Crystal	Space group	System	Method	Remark	Calculated band gap [eV]	lab value
rhombohedral BaMgSeTe	R3m, rhombohedral	-	hybrid DFT (HSE06)	-	2.5	-
GeSiO4	Cmmm	-	HSE03	-	4.8	-
monoclinic ZrWMo2N4	P2/m, monoclinic	[010] axis strained uniaxially by +1.5%	RPBE	-	0.0	-
orthorhombic Ag2GaAlS4	Aem2, orthorhombic	-	HSE03	-	1.3	-
tetragonal BaSrCu4O4	I-4m2, tetragonal	-	DFT (LDA)	-	1.6	-
ilmenite-type ZnTiO3	R-3	-	DFT-PBEsol	-	3.0	band gap = 3.1 eV
omeiite (OsAs2)	Pnnm, orthorhombic	-	hybrid DFT (HSE06)	-	1.3	optical gap = 0.9 eV (298 K, approximate, diffuse reflectance)
monoclinic NaP2BiSe6	P21, monoclinic	-0.5% (001) biaxial strain	revPBE+D3(BJ)	-	1.7	-
rhombohedral Pt4Bi7Sb	R3, rhombohedral	-	WC	-	0.0	-
spinel CdAl2O4	Fd-3m	-	PBE0@PBE	-	5.0	-
cubic AgZr2	Fd-3m, cubic	-	DFT-PBE	-	0.0	-
cubic CaSe	Fm-3m, cubic	lattice parameters set to CaS values	HSE06@PBE	-	2.8	unstrained CaSe (NaCl type, Fm-3m): band gap = 3.85 eV (single crystal, 2 K, indirect, X conduction band to Γ valence band)
Cu2O	Pn-3m	-	GW (G0W0 from PBE)	-	1.0	band gap = 2.17 eV (cuprite)
PTeAsSe2	-	2D sheet, +1.5% in-plane uniaxial strain perpendicular to the shortest lattice vector	hybrid DFT (HSE06)	doubtful: the k-points may have missed a band edge, or a crossing of bands	0.4	-
tetragonal LiAsO2	P4mm, tetragonal	-	GW (G0W0 from PBE)	-	2.1	-
θ-Al2O3	C2/m	-	HSE06@PBE	-	6.5	band gap = 7.4 eV (θ)
rhombohedral Cs2ZrBr3I3	R3m, rhombohedral	+3% (0001) biaxial strain	HSE06@PBE	-	3.4	-
orthorhombic ZnSiN2	Pna21, orthorhombic	lattice parameters set to ZnGeN2 values	HSE06@PBE	-	3.7	-
hexagonal PF5	P63/mmc, hexagonal	under +4.5% shear between [1-100] and [0001]	DFT (LDA)	-	7.3	-
GaN	-	-	r2SCANh	-	3.1	band gap = 3.4 eV (bulk)
rutile SnO2	-	-	DFT-PBE	-	1.3	band gap = 3.6 eV (bulk)
ZnO	-	-	DFT (r2SCAN)	-	1.2	band gap = 3.2 eV (bulk)
hexagonal Ca2SSe	P-6m2, hexagonal	-	HSE06@PBE	-	3.6	-
orthorhombic Na2KS3	Amm2, orthorhombic	-	DFT (LDA)	-	0.9	-
rutile TiO2	-	-	r2SCANh	-	3.0	band gap = 3.0 eV (rutile)
wurtzite SiC	-	-	HSE06@PBE	-	3.2	band gap = 3.2 eV (2H)
Cs3Bi2Br9 perovskite	-	-	DFT (r2SCAN)	-	2.9	optical gap = 2.84 eV (spectroscopic ellipsometry)
WMo3N4	P2/m	+2.4% biaxial strain in the (010) plane, other dimensions held	DFT-PBEsol	-	0.0	-
epsilon-GaSe	-	-	HSE06@PBE	-	1.5	band gap = 2.0 eV (300 K)
orthorhombic AlB3N3P	Pmm2, orthorhombic	-	r2SCAN+D3(BJ)	-	1.9	-
brizziite (NaSbO3)	-	+2.4% (0001) biaxial strain	DFT-PBE	-	2.2	unstrained NaSbO3 (ilmenite, R-3): band gap = 3.6 eV
monoclinic Ge3Si3N8	C2, monoclinic	-	GLLB-SC	-	4.8	-